DFT results

CdGa2SeS3 in P1, #1 / r2SCAN with spin–orbit coupling / r2SCAN gap with the coupling 2.43 eV
Cs2ReClF5 in I4mm, #107 / r2SCAN shifted to the HSE06 gap / refractive index at 589 nm (across c) 1.56 / refractive index at 589 nm (along c) 1.61
Sr3Y3ScTe8 in R-3m, #166 / r2SCAN+rVV10 / mean Bader charge (Sr) 1.43 e / mean Bader charge (Y) 1.78 e / mean Bader charge (Sc) 1.67 e / mean Bader charge (Te) -1.41 e
AgMn(SeO4)2 in P-1, #2 / DFT-r2SCAN / computed band gap 1.16 eV
Li2PdI6 in P-31m, #162 / r2SCAN+rVV10 / quadrupole coupling size (I) 1274 MHz / highest NQR line (I) 381 MHz
NbV3Pd12 in P4/mmm, #123 / DFT-r2SCAN / formation energy -0.31 eV/atom
CoMn2O6 in C2/m / DFT-HSE06 / computed least direct gap 2.80 eV
bixbyite-type Cr2O3 / r2SCAN+U / volume 10.0 Å³/atom; vs measured: Cr2O3 (R-3c): volume = 9.62 Å³/atom (diffraction)